Simulation summary

Li₂Co₂O₃ (P4₃2₁2, #96) by PBE+U -> volume 10.6 Å³ per atom
Hg₂ZnTe₃ (Imm2, #44), uniaxially strained by +1% along [010] by CHGNet 0.3.0 (machine-learned potential) (remark: doubtful: it relaxed to a cell whose proportions differ from the given one's by over 8%) -> volume 34.2 Å³ per atom
NbAs (I41md) by PET-OMat-S (machine-learned potential) -> volume 17.9 Å³ per atom; vs experiment: volume 17.39 Å³/atom (diffraction)
Cd3ZnSe4 (P3m1) by rev-vdW-DF2 -> volume 28.1 Å³ per atom
MgAl (P4/mmm) by PET-OMAD-S (machine-learned potential) -> volume 18.8 Å³ per atom
WReS₄ (P6̄m2, #187), at p = 1 GPa by rVV10 -> volume 18.2 Å³ per atom
HfSiO₄ (P2, #3) by r2SCAN meta-GGA -> volume 18.4 Å³ per atom; vs experiment: HfSiO4 (I41/amd): volume 10.73 Å³/atom (diffraction)
Al₄Br₇ (R3̄m, #166) by DFT (PBEsol) -> volume 30.1 Å³ per atom
W3Ag (P2/m), at 5 GPa by EAM (force field) -> volume 16.4 Å³ per atom
Al₃PAs₂ (Imm2, #44), uniaxially strained by -1% along [100] by PET-OMat-S (machine-learned potential) -> volume 22.5 Å³ per atom
Ba₂NbSnO₆ (P4/mmm, #123) by DFT (PBEsol) -> volume 14.3 Å³ per atom
TaW₂CN₂ (Amm2, #38) by r2SCAN meta-GGA -> volume 10.5 Å³ per atom